First-principles data

BiSrNa, (10-10)-oriented film, about 7 Å thick (on the ordered crystal's own axes), with Ba for the outermost Sr | DFT (PBEsol) | calculated bandgap 0.33 eV
tetragonal Ag2BaGe2 in I4/mmm, tetragonal, (100) face, 9.1 Å film | DFT (PBEsol) | calculated bandgap 0.00 eV
rhombohedral ordered Hg0.5Zn0.5O in R-3m, rhombohedral, (11-20) face, 9.6 Å film | DFT-LDA | calculated bandgap 0.91 eV
rhombohedral GaScO3 in R-3, rhombohedral | AM05 | calculated bandgap 4.20 eV
tetragonal PdLaSi in I4_1md, tetragonal | MS-PBEl | calculated bandgap 0.00 eV
tetragonal ordered CdSe0.2Te0.8 in I-4m2, tetragonal, (100) face, 6.8 Å film | HSE03 | calculated bandgap 1.90 eV [measured: bulk CdSe0.2Te0.8 (alloy, F-43m): band gap = 1.43 eV (photoluminescence)]
trigonal CrMoWC3 in P3m1, trigonal | HSEsol | calculated bandgap 0.00 eV
monoclinic CdMg2O3 in Cc, monoclinic, (010) face, 15.1 Å film | HSE06 hybrid DFT | calculated bandgap 3.10 eV
orthorhombic Nb5Te in Cmmm, orthorhombic | DFT (PBEsol) | calculated bandgap 0.00 eV
monoclinic MoCs2O2S2 in C2/c, monoclinic, (001) face, 13.1 Å film | HSE06 hybrid DFT | calculated bandgap 3.46 eV
AlNiSc2, (110)-oriented film, about 9 Å thick, with In for the outermost Al | vdW-DF3-opt1 | calculated bandgap 0.00 eV
monoclinic TaHf5C6 in C2/m, monoclinic, (010) face, 4.9 Å film | HSE06 hybrid DFT | calculated bandgap 0.00 eV
rhombohedral Ag3Pt in R-3m, rhombohedral | HSE06 hybrid DFT | calculated bandgap 0.00 eV
monoclinic ZrIn2Cl6 in C2/m, monoclinic | DFT (PBEsol) | calculated bandgap 2.37 eV
Y2C in P-3m1, (11-20) surface, 5.3 Å film | HSE06 hybrid DFT | calculated bandgap 0.00 eV [measured: bulk Y2C (R-3m): band gap = 0 eV (metallic, no gap)]
monoclinic ordered ScZrSe2.5S0.5 in Pm, monoclinic | SCAN | calculated bandgap 0.00 eV
orthorhombic Ag2Mg5Ca in Immm, orthorhombic, (010) face, 8.7 Å film | HSE06 hybrid DFT | calculated bandgap 0.00 eV
Au6AgIn2, (100) film, about 9 Å thick, with Cd for the outermost In | DFT (PBEsol) | calculated bandgap 0.00 eV
trigonal bismuth selenide bromide in P3m1, trigonal | TPSS | calculated bandgap 1.44 eV [measured: BiSeBr (Pnma): optical gap = 1.54 eV (light polarised E perpendicular to c)]
orthorhombic Ag2GeSSe2 in Cmc2_1, orthorhombic, (010) face, 3.6 Å film | HSE06 hybrid DFT | calculated bandgap 2.47 eV
hexagonal Zn3Ir2Ti3 in P-62m, hexagonal | mTASK | calculated bandgap 0.00 eV
monoclinic Al5Ga4Zn in P2/m, monoclinic, (110) face, 8.1 Å film | HSEsol | calculated bandgap 0.00 eV
rhombohedral MnAl3Zn2S8 in R-3m, rhombohedral | HSE06 hybrid DFT | calculated bandgap 0.00 eV
Li2CaAg2As2 in R-3m, (10-11) surface, 3.7 Å film | r2SCAN+SOC (remark: doubtful: so small a gap may close between the k-points) | calculated bandgap 0.03 eV